CaMg4La5 (space group P4/mmm) by PBEsol => calculated Eg 0.00 eV
CaCdC4N4S4 (space group C2) by HSE06 => calculated Eg 3.89 eV
AlGa3Ge4Se4 (space group Pm) by PBEsol+D3(BJ) => calculated Eg 0.35 eV
Y5AgSe2S2 (space group C2/m) by r2SCAN => calculated Eg 0.00 eV
CuIn2Sb2(001) surface (space group P21/c), 8.4 Å film by r2SCAN => calculated Eg 0.00 eV
NbSn2Se6 (space group C2/m) by HSE06+D3(BJ) => calculated Eg 0.00 eV
SrMg4Ag2 (space group P42/mnm) by HSE06 => calculated Eg 0.00 eV
MgBe2Se3 (space group Cc) by PBEsol => calculated Eg 2.52 eV
HgN2 (space group C2/m) by HSE06 => calculated Eg 1.06 eV
Ba8ZnHg3O12 (space group P1) by r2SCAN => calculated Eg 1.86 eV
Hf3TiO8 (space group Immm) by PBE0 => calculated Eg 5.08 eV
Rh2WO6(001) surface (space group P42/mnm), 18.0 Å film by HSE06 => calculated Eg 0.72 eV
RbKIn2Sb2H2 (space group Pm) by LMBJ => calculated Eg 1.51 eV
ScCo2ZnGe2(11-20) surface (space group P-3m1), 5.9 Å film by r2SCAN => calculated Eg 0.00 eV
MnAu2Sn6(001) surface (space group Immm), 14.3 Å film by HSE06 => calculated Eg 0.00 eV
Cd2OS(110) surface (space group Cmc21), 3.5 Å film by r2SCAN => calculated Eg 2.18 eV
Cd2SnS2Se(11-20) surface (space group P3m1), 4.0 Å film by HISS => calculated Eg 3.21 eV
Rb3LaCl6(010) surface (space group C2/m), 8.0 Å film by TM (remark: doubtful: the run may have ended in a false, metastable or unconverged electronic or spin state) => calculated Eg 4.41 eV
MgYAl(10-10) surface (space group P-62m), 6.3 Å film by HSE06 => calculated Eg 0.00 eV
γ-indium monoselenide (space group R3m), two-dimensional structure, 2 layers by r2SCAN+D4 => calculated Eg 1.49 eV [experimental value: InSe (R3m): band gap = 1.39 eV (nanostructure, 7 layers, 300 K, Photoluminescence)]
PbAl2ZrO6 (space group P-3m1) by HSE06 => calculated Eg 1.92 eV
NbMo4SSe9 (space group Cm), two-dimensional structure, 2 layers by HSE06+D3(BJ) => calculated Eg 0.00 eV
LaTiAlGe2(100) surface (space group I-4m2), 8.1 Å film by r2SCAN => calculated Eg 0.00 eV
Sr2AsI, slab cut parallel to the (11-20) plane, about 9 Å thick (on the ordered crystal's own axes), with Sb for the outermost As by rev-vdW-DF2 => calculated Eg 0.91 eV